In$_{2}$SbBi [P$\bar{4}$m2] | DFT (LDA) | average volume per atom 35 Å3/atom
In$_{2}$AlAs$_{2}$Sb [Imm2] | DFT-PBEsol | average volume per atom 28 Å3/atom
V$_{4}$WRu [P4/mmm] | MACE-MPA-0 (machine-learned potential) | average volume per atom 14 Å3/atom
In4N2PAs [I-4], -1.5% biaxial strain in the (001) plane | HSEsol | average volume per atom 20 Å3/atom
SiO2 [P21/c], +1.5% biaxial strain in the (100) plane | Vashishta (force field) | average volume per atom 14 Å3/atom [expt.: unstrained SiO2 (P3121): volume = 12.62 Å³/atom (diffraction)]
CaAl2Cu4 [I4/mmm] | DFT (LDA) | average volume per atom 14 Å3/atom
Sn$_{2}$Ge$_{3}$Se$_{6}$ [C2] | DFT-HSE06 | average volume per atom 26 Å3/atom
NiSi [Fm$\bar{3}$m] | DFT-PBEsol | average volume per atom 13 Å3/atom [expt.: NiSi (Pnma): volume = 12.09 Å³/atom (diffraction)]